compound & space group & system & experiment & method & average volume per atom [Å3/atom] \\
\hline
hexagonal tantalum diboride & - & (10-10) plane strained biaxially by +2.4% & unstrained TaB2 (P6/mmm): volume 8.98 Å³/atom (diffraction) & SCAN & 9.4 \\
SrPdSi & P63/mmc & - & - & GGA-PBEsol & 22.9 \\
hexagonal ZnTi$_{3}$C & P6$_{3}$/mmc, no. 194 & - & - & GGA-PBEsol & 13.7 \\
tetragonal In$_{3}$MgBa & I-4m2, no. 119 & - & - & mBEEF & 29.5 \\
monoclinic LiO$_{2}$ (lithium superoxide) & P2$_{1}$/c, no. 14 & - & LiO2 (Fm-3m): volume 8.59 Å³/atom (diffraction) & HSE & 9.9 \\
hexagonal CuTaGe & P6$_{3}$/mmc, no. 194 & - & - & r²SCAN & 14.6 \\
orthorhombic PdSe$_{2}$F & C222$_{1}$, no. 20 & [100] axis strained uniaxially by +3% & - & r²SCAN+rVV10 & 18.9 \\
tetragonal Zn$_{4}$MgSSe$_{4}$ & I-4m2, no. 119 & [001] axis strained uniaxially by -1% & - & HSE & 23.0 \\